{"formula": "Ba4B2ON4", "sg": "Cmce, no. 64", "xc": "r2SCAN, harmonic", "minimum optical phonon frequency at q = 0 (r2SCAN, imaginary given as negative) [cm⁻¹]": 35, "frequency of the top phonon branch at Γ at the r2SCAN level, ignoring LO-TO splitting [cm⁻¹]": 1713, "lowest wavenumber of the cell-doubling phonons calculated with r2SCAN (negative if imaginary) [cm⁻¹]": 21, "most negative vibrational frequency with the r2SCAN meta-GGA (0 if all frequencies are real) [cm⁻¹]": 0, "phonon cutoff frequency from r2SCAN [cm⁻¹]": 1746, "phonon DOS centroid (r2SCAN) [cm⁻¹]": 359}
{"formula": "sodalite-type tetracalcium trialuminate", "xc": "r2SCAN, harmonic", "minimum optical phonon frequency at q = 0 (r2SCAN, imaginary given as negative) [cm⁻¹]": 68, "frequency of the top phonon branch at Γ at the r2SCAN level, ignoring LO-TO splitting [cm⁻¹]": 868, "lowest wavenumber of the cell-doubling phonons calculated with r2SCAN (negative if imaginary) [cm⁻¹]": 75, "most negative vibrational frequency with the r2SCAN meta-GGA (0 if all frequencies are real) [cm⁻¹]": 0, "phonon cutoff frequency from r2SCAN [cm⁻¹]": 907, "phonon DOS centroid (r2SCAN) [cm⁻¹]": 431}
{"formula": "D019 Co3Pt", "xc": "r2SCAN, harmonic", "minimum optical phonon frequency at q = 0 (r2SCAN, imaginary given as negative) [cm⁻¹]": 93, "frequency of the top phonon branch at Γ at the r2SCAN level, ignoring LO-TO splitting [cm⁻¹]": 264, "lowest wavenumber of the cell-doubling phonons calculated with r2SCAN (negative if imaginary) [cm⁻¹]": 67, "most negative vibrational frequency with the r2SCAN meta-GGA (0 if all frequencies are real) [cm⁻¹]": 0, "phonon cutoff frequency from r2SCAN [cm⁻¹]": 278, "phonon DOS centroid (r2SCAN) [cm⁻¹]": 190}
{"formula": "Hf2CSb", "sg": "P63/mmc, no. 194", "xc": "r2SCAN, harmonic", "minimum optical phonon frequency at q = 0 (r2SCAN, imaginary given as negative) [cm⁻¹]": 59, "frequency of the top phonon branch at Γ at the r2SCAN level, ignoring LO-TO splitting [cm⁻¹]": 557, "lowest wavenumber of the cell-doubling phonons calculated with r2SCAN (negative if imaginary) [cm⁻¹]": 36, "most negative vibrational frequency with the r2SCAN meta-GGA (0 if all frequencies are real) [cm⁻¹]": 0, "phonon cutoff frequency from r2SCAN [cm⁻¹]": 557, "phonon DOS centroid (r2SCAN) [cm⁻¹]": 231}
{"formula": "SrIr3Ge2", "sg": "P6/mmm, no. 191", "xc": "r2SCAN, harmonic", "minimum optical phonon frequency at q = 0 (r2SCAN, imaginary given as negative) [cm⁻¹]": 75, "frequency of the top phonon branch at Γ at the r2SCAN level, ignoring LO-TO splitting [cm⁻¹]": 267, "lowest wavenumber of the cell-doubling phonons calculated with r2SCAN (negative if imaginary) [cm⁻¹]": 9, "most negative vibrational frequency with the r2SCAN meta-GGA (0 if all frequencies are real) [cm⁻¹]": 0, "phonon cutoff frequency from r2SCAN [cm⁻¹]": 288, "phonon DOS centroid (r2SCAN) [cm⁻¹]": 140}
{"formula": "LiNbO3-type magnesium metastannate", "xc": "r2SCAN, harmonic", "minimum optical phonon frequency at q = 0 (r2SCAN, imaginary given as negative) [cm⁻¹]": 195, "frequency of the top phonon branch at Γ at the r2SCAN level, ignoring LO-TO splitting [cm⁻¹]": 699, "lowest wavenumber of the cell-doubling phonons calculated with r2SCAN (negative if imaginary) [cm⁻¹]": 119, "most negative vibrational frequency with the r2SCAN meta-GGA (0 if all frequencies are real) [cm⁻¹]": 0, "phonon cutoff frequency from r2SCAN [cm⁻¹]": 729, "phonon DOS centroid (r2SCAN) [cm⁻¹]": 386}
{"formula": "PaCF", "sg": "R-3m, no. 166", "xc": "r2SCAN, harmonic", "minimum optical phonon frequency at q = 0 (r2SCAN, imaginary given as negative) [cm⁻¹]": 103, "frequency of the top phonon branch at Γ at the r2SCAN level, ignoring LO-TO splitting [cm⁻¹]": 611, "lowest wavenumber of the cell-doubling phonons calculated with r2SCAN (negative if imaginary) [cm⁻¹]": 48, "most negative vibrational frequency with the r2SCAN meta-GGA (0 if all frequencies are real) [cm⁻¹]": 0, "phonon cutoff frequency from r2SCAN [cm⁻¹]": 680, "phonon DOS centroid (r2SCAN) [cm⁻¹]": 302}
{"formula": "ZrTi2Ge", "sg": "Cmcm, no. 63", "xc": "r2SCAN, harmonic", "minimum optical phonon frequency at q = 0 (r2SCAN, imaginary given as negative) [cm⁻¹]": 100, "frequency of the top phonon branch at Γ at the r2SCAN level, ignoring LO-TO splitting [cm⁻¹]": 290, "lowest wavenumber of the cell-doubling phonons calculated with r2SCAN (negative if imaginary) [cm⁻¹]": 60, "most negative vibrational frequency with the r2SCAN meta-GGA (0 if all frequencies are real) [cm⁻¹]": 0, "phonon cutoff frequency from r2SCAN [cm⁻¹]": 291, "phonon DOS centroid (r2SCAN) [cm⁻¹]": 189}
{"formula": "PbFCl-type gadolinium oxychloride", "xc": "harmonic phonons (r2SCAN+rVV10, with PBEsol's Born charges)", "minimum optical phonon frequency at q = 0 (r2SCAN, imaginary given as negative) [cm⁻¹]": 111, "frequency of the top phonon branch at Γ at the r2SCAN level, ignoring LO-TO splitting [cm⁻¹]": 503, "lowest wavenumber of the cell-doubling phonons calculated with r2SCAN (negative if imaginary) [cm⁻¹]": 40, "most negative vibrational frequency with the r2SCAN meta-GGA (0 if all frequencies are real) [cm⁻¹]": 0, "phonon cutoff frequency from r2SCAN [cm⁻¹]": 591, "phonon DOS centroid (r2SCAN) [cm⁻¹]": 246}
{"formula": "K2NaOBr", "sg": "P4/mmm", "xc": "r2SCAN, harmonic", "minimum optical phonon frequency at q = 0 (r2SCAN, imaginary given as negative) [cm⁻¹]": 36, "frequency of the top phonon branch at Γ at the r2SCAN level, ignoring LO-TO splitting [cm⁻¹]": 417, "lowest wavenumber of the cell-doubling phonons calculated with r2SCAN (negative if imaginary) [cm⁻¹]": -41, "most negative vibrational frequency with the r2SCAN meta-GGA (0 if all frequencies are real) [cm⁻¹]": -41, "phonon cutoff frequency from r2SCAN [cm⁻¹]": 455}
{"formula": "Sc2Ti2O7", "sg": "C2/m, no. 12", "xc": "r2SCAN, harmonic", "minimum optical phonon frequency at q = 0 (r2SCAN, imaginary given as negative) [cm⁻¹]": 103, "frequency of the top phonon branch at Γ at the r2SCAN level, ignoring LO-TO splitting [cm⁻¹]": 886, "lowest wavenumber of the cell-doubling phonons calculated with r2SCAN (negative if imaginary) [cm⁻¹]": 75, "most negative vibrational frequency with the r2SCAN meta-GGA (0 if all frequencies are real) [cm⁻¹]": 0, "phonon cutoff frequency from r2SCAN [cm⁻¹]": 995, "phonon DOS centroid (r2SCAN) [cm⁻¹]": 387}
{"formula": "YZr2N3", "sg": "I4/mmm, no. 139", "xc": "r2SCAN, harmonic", "minimum optical phonon frequency at q = 0 (r2SCAN, imaginary given as negative) [cm⁻¹]": 177, "frequency of the top phonon branch at Γ at the r2SCAN level, ignoring LO-TO splitting [cm⁻¹]": 506, "lowest wavenumber of the cell-doubling phonons calculated with r2SCAN (negative if imaginary) [cm⁻¹]": 104, "most negative vibrational frequency with the r2SCAN meta-GGA (0 if all frequencies are real) [cm⁻¹]": 0, "phonon cutoff frequency from r2SCAN [cm⁻¹]": 592, "phonon DOS centroid (r2SCAN) [cm⁻¹]": 318}
{"formula": "CaZnF4", "sg": "I41/a", "measured": "highest zone-centre phonon 474 cm⁻¹ (scheelite, single crystal, 300 K, Raman scattering)", "xc": "r2SCAN, harmonic", "minimum optical phonon frequency at q = 0 (r2SCAN, imaginary given as negative) [cm⁻¹]": 79, "frequency of the top phonon branch at Γ at the r2SCAN level, ignoring LO-TO splitting [cm⁻¹]": 481, "lowest wavenumber of the cell-doubling phonons calculated with r2SCAN (negative if imaginary) [cm⁻¹]": 32, "most negative vibrational frequency with the r2SCAN meta-GGA (0 if all frequencies are real) [cm⁻¹]": 0, "phonon cutoff frequency from r2SCAN [cm⁻¹]": 523, "phonon DOS centroid (r2SCAN) [cm⁻¹]": 256}
{"formula": "Rb2PtTe2", "sg": "Immm, no. 71", "xc": "r2SCAN+rVV10, harmonic", "minimum optical phonon frequency at q = 0 (r2SCAN, imaginary given as negative) [cm⁻¹]": 42, "frequency of the top phonon branch at Γ at the r2SCAN level, ignoring LO-TO splitting [cm⁻¹]": 181, "lowest wavenumber of the cell-doubling phonons calculated with r2SCAN (negative if imaginary) [cm⁻¹]": 9, "most negative vibrational frequency with the r2SCAN meta-GGA (0 if all frequencies are real) [cm⁻¹]": 0, "phonon cutoff frequency from r2SCAN [cm⁻¹]": 185, "phonon DOS centroid (r2SCAN) [cm⁻¹]": 94}
{"formula": "cubic antiperovskite Mg3AsN", "xc": "r2SCAN, harmonic", "minimum optical phonon frequency at q = 0 (r2SCAN, imaginary given as negative) [cm⁻¹]": 141, "frequency of the top phonon branch at Γ at the r2SCAN level, ignoring LO-TO splitting [cm⁻¹]": 560, "lowest wavenumber of the cell-doubling phonons calculated with r2SCAN (negative if imaginary) [cm⁻¹]": -49, "most negative vibrational frequency with the r2SCAN meta-GGA (0 if all frequencies are real) [cm⁻¹]": -49, "phonon cutoff frequency from r2SCAN [cm⁻¹]": 630}
{"formula": "YAl2Si2", "sg": "P-3m1, no. 164", "xc": "r2SCAN, harmonic", "minimum optical phonon frequency at q = 0 (r2SCAN, imaginary given as negative) [cm⁻¹]": 153, "frequency of the top phonon branch at Γ at the r2SCAN level, ignoring LO-TO splitting [cm⁻¹]": 385, "lowest wavenumber of the cell-doubling phonons calculated with r2SCAN (negative if imaginary) [cm⁻¹]": 80, "most negative vibrational frequency with the r2SCAN meta-GGA (0 if all frequencies are real) [cm⁻¹]": 0, "phonon cutoff frequency from r2SCAN [cm⁻¹]": 393, "phonon DOS centroid (r2SCAN) [cm⁻¹]": 244}
{"formula": "NaAlTe2", "sg": "I4/mcm", "case": "element: Na", "xc": "r2SCAN+rVV10, harmonic", "minimum optical phonon frequency at q = 0 (r2SCAN, imaginary given as negative) [cm⁻¹]": 62, "frequency of the top phonon branch at Γ at the r2SCAN level, ignoring LO-TO splitting [cm⁻¹]": 346, "lowest wavenumber of the cell-doubling phonons calculated with r2SCAN (negative if imaginary) [cm⁻¹]": 30, "most negative vibrational frequency with the r2SCAN meta-GGA (0 if all frequencies are real) [cm⁻¹]": 0, "phonon cutoff frequency from r2SCAN [cm⁻¹]": 369, "phonon DOS centroid (r2SCAN) [cm⁻¹]": 140}
{"formula": "cotunnite-type CaH2", "sg": "Pnma", "xc": "r2SCAN, harmonic", "minimum optical phonon frequency at q = 0 (r2SCAN, imaginary given as negative) [cm⁻¹]": 122, "frequency of the top phonon branch at Γ at the r2SCAN level, ignoring LO-TO splitting [cm⁻¹]": 1168, "lowest wavenumber of the cell-doubling phonons calculated with r2SCAN (negative if imaginary) [cm⁻¹]": 86, "most negative vibrational frequency with the r2SCAN meta-GGA (0 if all frequencies are real) [cm⁻¹]": 0, "phonon cutoff frequency from r2SCAN [cm⁻¹]": 1204, "phonon DOS centroid (r2SCAN) [cm⁻¹]": 647}
{"formula": "CaZrAs2", "sg": "R-3m, no. 166", "xc": "r2SCAN, harmonic", "minimum optical phonon frequency at q = 0 (r2SCAN, imaginary given as negative) [cm⁻¹]": 129, "frequency of the top phonon branch at Γ at the r2SCAN level, ignoring LO-TO splitting [cm⁻¹]": 230, "lowest wavenumber of the cell-doubling phonons calculated with r2SCAN (negative if imaginary) [cm⁻¹]": 64, "most negative vibrational frequency with the r2SCAN meta-GGA (0 if all frequencies are real) [cm⁻¹]": 0, "phonon cutoff frequency from r2SCAN [cm⁻¹]": 246, "phonon DOS centroid (r2SCAN) [cm⁻¹]": 161}
{"formula": "tribarium silicate", "sg": "I4/mcm, no. 140", "xc": "r2SCAN, harmonic", "minimum optical phonon frequency at q = 0 (r2SCAN, imaginary given as negative) [cm⁻¹]": 43, "frequency of the top phonon branch at Γ at the r2SCAN level, ignoring LO-TO splitting [cm⁻¹]": 899, "lowest wavenumber of the cell-doubling phonons calculated with r2SCAN (negative if imaginary) [cm⁻¹]": 38, "most negative vibrational frequency with the r2SCAN meta-GGA (0 if all frequencies are real) [cm⁻¹]": 0, "phonon cutoff frequency from r2SCAN [cm⁻¹]": 955, "phonon DOS centroid (r2SCAN) [cm⁻¹]": 307}
{"formula": "TaSe5", "sg": "Cmcm, no. 63", "xc": "r2SCAN+rVV10, harmonic", "minimum optical phonon frequency at q = 0 (r2SCAN, imaginary given as negative) [cm⁻¹]": 21, "frequency of the top phonon branch at Γ at the r2SCAN level, ignoring LO-TO splitting [cm⁻¹]": 313, "lowest wavenumber of the cell-doubling phonons calculated with r2SCAN (negative if imaginary) [cm⁻¹]": -81, "most negative vibrational frequency with the r2SCAN meta-GGA (0 if all frequencies are real) [cm⁻¹]": -81, "phonon cutoff frequency from r2SCAN [cm⁻¹]": 313}
{"formula": "BiPd3O6", "sg": "Cmmm, no. 65", "xc": "r2SCAN, harmonic", "minimum optical phonon frequency at q = 0 (r2SCAN, imaginary given as negative) [cm⁻¹]": 83, "frequency of the top phonon branch at Γ at the r2SCAN level, ignoring LO-TO splitting [cm⁻¹]": 603, "lowest wavenumber of the cell-doubling phonons calculated with r2SCAN (negative if imaginary) [cm⁻¹]": 44, "most negative vibrational frequency with the r2SCAN meta-GGA (0 if all frequencies are real) [cm⁻¹]": 0, "phonon cutoff frequency from r2SCAN [cm⁻¹]": 619, "phonon DOS centroid (r2SCAN) [cm⁻¹]": 328}
{"formula": "Ti3WN4", "sg": "Pm-3m", "xc": "r2SCAN, harmonic", "minimum optical phonon frequency at q = 0 (r2SCAN, imaginary given as negative) [cm⁻¹]": -97, "frequency of the top phonon branch at Γ at the r2SCAN level, ignoring LO-TO splitting [cm⁻¹]": 533, "lowest wavenumber of the cell-doubling phonons calculated with r2SCAN (negative if imaginary) [cm⁻¹]": 47, "most negative vibrational frequency with the r2SCAN meta-GGA (0 if all frequencies are real) [cm⁻¹]": -97, "phonon cutoff frequency from r2SCAN [cm⁻¹]": 656}
{"formula": "ZrVMo", "sg": "Imma, no. 74", "xc": "r2SCAN, harmonic", "minimum optical phonon frequency at q = 0 (r2SCAN, imaginary given as negative) [cm⁻¹]": 161, "frequency of the top phonon branch at Γ at the r2SCAN level, ignoring LO-TO splitting [cm⁻¹]": 320, "lowest wavenumber of the cell-doubling phonons calculated with r2SCAN (negative if imaginary) [cm⁻¹]": 91, "most negative vibrational frequency with the r2SCAN meta-GGA (0 if all frequencies are real) [cm⁻¹]": 0, "phonon cutoff frequency from r2SCAN [cm⁻¹]": 320, "phonon DOS centroid (r2SCAN) [cm⁻¹]": 180}